Calculated properties

Within rev-vdW-DF2, rhombohedral MnVO₃ (space group R3c) is found to have a net spin moment of 0.94 μB per atom. Within GGA-PBEsol, tetragonal La₂RuAlO₆ (space group P4/mmm) (at 3 GPa) is found to have a net spin moment of 0.02 μB per atom. Within GGA-PBEsol, cubic FePdAgIn (space group F4̄3m) (at 4 GPa) is found to have a net spin moment of 0.78 μB per atom. Within HSEsol, rhombohedral VAlO₃ (space group R3c) (spins ferromagnetic) is found to have a net spin moment of 0.40 μB per atom. Within revTPSS, cubic MoCo₂ (space group Fd3̄m) is found to have a net spin moment of 0.82 μB per atom. monoclinic PdNi₃ (space group C2/m) (+1.6% uniaxial strain along [001]) was studied in revPBE, where its net spin moment equals 0.60 μB per atom. As measured, unstrained Ni0.75Pd0.25 (alloy, Fm-3m) has a saturation moment per atom of 0.59 μB. La2CuVO6 (space group P4/mmm) was studied in GGA-PBEsol, where its net spin moment equals 0.08 μB per atom. Within GGA-PBEsol, cubic perovskite KNiF3 (space group Pm-3m) (remark: not the ground state) is found to have a net spin moment of 0.40 μB per atom.